Computed values

Formula	Space group	Case	lab value	Method	Result
KCd4P3	R-3m	-	-	mBJ	computed difference between the lowest direct gap and the fundamental band gap in mBJ 0.00 eV
VCrO₃	R3c	-	-	r2SCAN+rVV10	ρ 5.15 g cm⁻³; formation energy with respect to competing phases 11 meV/atom; electronic DOS g(EF) 0.04 per eV per atom
BeTaB	Pnma	-	-	r2SCAN meta-GGA	elastic shear modulus 189.7 GPa; tensile modulus 450 GPa
VCr₂O₆	Pna2₁	transition: Curie	-	r2SCAN+U linear response	mean-field Curie temperature from linear-response theory 645 K; Curie-Weiss temperature from linear response 570 K; magnon bandwidth from linear-response theory 730 meV; spin stiffness D from linear-response theory 226 meV Å²
CuCsS	P6₃/mmc	-	-	HSE06 hybrid DFT	computed direct gap Eg^dir 1.72 eV
Re₅WTa₄	R3̄m	-	-	GGA-PBE	mean atomic volume 16.2 Å^3/atom
Fe5O6F2	Imm2	-	-	r2SCAN meta-GGA	mean atomic volume 11.4 Å^3/atom
MnUF7	Imma	-	-	r2SCAN+U	mean atomic volume 19.4 Å^3/atom
NiCuF₄	Cmmm	-	-	r2SCAN+U	computed direct gap Eg^dir 0.82 eV
antimony trifluoride (SbF₃)	Ama2	-	optical gap 4.3 eV (UV-vis-NIR absorption edge)	r2SCAN+rVV10	computed bandgap energy 5.06 eV
BiCaBr₂	P3̄m1	-	-	r2SCAN+rVV10	mean atomic volume 34.5 Å^3/atom
Hg₂La	P6/mmm	-	-	r2SCAN meta-GGA	B0 58 GPa
ZnMgBa	Pnma	-	-	GGA-PBE	B0 20 GPa
PdIr₂Si	I4/mcm	-	-	GGA-PBE	E_f -0.41 eV atom⁻¹
MnCoSr₂O₅	Ima2	-	-	r2SCAN+U	ρ 5.14 g cm⁻³; formation energy with respect to competing phases 52 meV/atom
cesium ruthenate (Cs₂RuO₄)	C2/m	-	-	r2SCAN+rVV10	E_f -1.52 eV atom⁻¹
RuGaO₄	I4₁md	-	-	r2SCAN+rVV10	E_f -1.52 eV atom⁻¹
Rh₉Co	C2/m	-	-	GGA-PBE	computed bandgap energy 0.00 eV
Mg₄S₉	P1	-	-	r2SCAN meta-GGA	ρ 2.37 g cm⁻³; formation energy with respect to competing phases 148 meV/atom; cohesive energy per atom 3.46 eV atom⁻¹
PTeO3F3	Cc	-	-	r2SCAN meta-GGA	mean atomic volume 17.8 Å^3/atom
CeCoIn5	P4/mmm	-	volume 22.80 Å³/atom (diffraction)	GGA-PBE	mean atomic volume 23.3 Å^3/atom
Be₂ZnN₂	I4̄m2	-	-	HSE06 hybrid DFT	mean atomic volume 9.2 Å^3/atom
Au₃K₃Sb₂	R3̄m	-	volume 29.83 Å³/atom (diffraction)	HSEsol	mean atomic volume 29.8 Å^3/atom
ZnCo₃H	P4/mmm	-	-	GGA-PBEsol	maximum local magnetic moment 1.32 μ_B; magnetisation μ0M 0.00 T; absolute value of the spin polarization at EF 0.0 %; FM stabilisation energy against the most favourable competing order -4 meV per magnetic atom
Fe₅ZrHf₂	R3̄m	-	-	r2SCAN meta-GGA	mean atomic volume 15.1 Å^3/atom
beryllium carbonate (BeCO₃)	Ama2	-	-	HSE06 hybrid DFT	mean atomic volume 10.4 Å^3/atom
YLiSe₂	R3̄m	-	-	r2SCANh	magnetization M 0.00 Bohr magnetons per atom
Fe₃TlTe₃	P6₃/m	-	-	r2SCAN meta-GGA	ρ 7.62 g cm⁻³; cohesive energy per atom 3.37 eV atom⁻¹
BeSr₂N₂	I4/mmm	-	-	r2SCAN meta-GGA	mean atomic volume 17.2 Å^3/atom
ZnNi₂Sm₂	Immm	-	-	GGA-PBE	elastic shear modulus 27.4 GPa; tensile modulus 74 GPa
manganese molybdate (MnMoO₄)	I4₁/a	-	MnMoO4 (monoclinic, C2/m): density 4.05 g/cm³ (298 K)	r2SCAN meta-GGA	ρ 5.26 g cm⁻³; formation energy with respect to competing phases 51 meV/atom; cohesive energy per atom 5.48 eV atom⁻¹
germanium dioxide (GeO₂)	I4̄m2	-	-	r2SCAN meta-GGA	average electron effective mass 0.52 m_e